Simulation summary

ordered Sc0.25Ga0.25Al0.5N (#8), -1.5% uniaxial strain parallel to [010] by PBE => electron effective mass m* 0.28 mₑ
ZnSnO2 (#99) by rev-vdW-DF2 => electron effective mass m* 0.34 mₑ
MgZnSn2O6 (R3), +1.2% biaxial strain in the (0001) plane by SevenNet-0 (machine-learned potential) => ΔE vs. the undeformed cell 3.128 meV atom⁻¹, half-trace of the in-plane stress tensor (compression negative) 3.504 GPa
SrC2N2S2 (#15), (001) plane strained biaxially by -3% by r2SCAN => lattice parameter a 9.718 Å, unit-cell edge length b 6.411 Å, c lattice constant 8.289 Å, D_calc 2.622 g/cc, average nearest-neighbor distance 1.519 Å, shortest bond length from S to its first coordination sphere 1.616 Å [experiment: SrC2N2S2 (C2/c): a = 9.855, b = 6.629, c = 8.196 Å (diffraction, on the paper's own axes)]
WMoS2Te2 (P-6m2), at 6 GPa by PBE+D3(BJ) (remark: doubtful: the gap is so narrow that the bands may be crossed or inverted) => calculated band gap 0.10 eV
InLi2F3 (Immm), at 4.5 GPa by PBEsol => volume per atom 11.4 A^3/atom
ScN (P63mc), on the lattice of GaN by GW (G0W0@PBE) => calculated minimum direct energy gap 4.133 eV [experiment: unstrained ScN (rock-salt, Fm-3m): smallest direct gap = 2.1 eV]
YGa5Al2O12 (#146) by MACE-MPA-0 (machine-learned potential) (remark: without LO-TO splitting) => highest phonon wavenumber at q = 0 (without LO–TO splitting) 688 cm-1
Ti3Sn (#221), +1.5% uniaxial strain parallel to [001] by PBE => D_calc 6.026 g/cc, average nearest-neighbor distance 2.924 Å, shortest bond length from Ti to its first coordination sphere 2.924 Å, d_max from Ti to its first coordination shell 2.957 Å, average strain perpendicular to the loading direction -0.675 % [experiment: unstrained Ti3Sn (P63/mmc): density = 6 g/cm³]
ordered Na2Mo0.5W0.5O4 (#216) by HSE06@PBE => calculated band gap 6.38 eV
Al2S2Te (#109) by TPSS => orientationally averaged effective hole mass (harmonic average) 1.776 mₑ
MgZn2O3 (#164), at 9 gigapascals by PBE+D4 (remark: without LO-TO splitting) => highest phonon wavenumber at q = 0 (without LO–TO splitting) 589 cm-1
PbSiAs2 (#160) by PBE+D3(BJ) => density of electronic states g(E) within roughly 0.2 eV on either side of the Fermi level 0.145 states/eV per atom
Hf2TiNbN4 (#65), (001) plane strained biaxially by +1% by PBEsol => lattice parameter a 6.312 Å, unit-cell edge length b 8.890 Å, c lattice constant 3.080 Å, D_calc 10.64 g/cc, average nearest-neighbor distance 2.187 Å, shortest bond length from N to its first coordination sphere 2.160 Å
MgAu2SiS4 (#31) by PET-OMat-S (machine-learned potential) => lowest zone-centre optic mode frequency (negative when imaginary) 29.62 cm-1
HfO2 (#137), biaxially strained by -3.6% in the (001) plane, cell otherwise fixed by HSE06@PBE => calculated minimum direct energy gap 6.469 eV [experiment: unstrained HfO2 (phase not stated): smallest direct gap = 5.9 eV]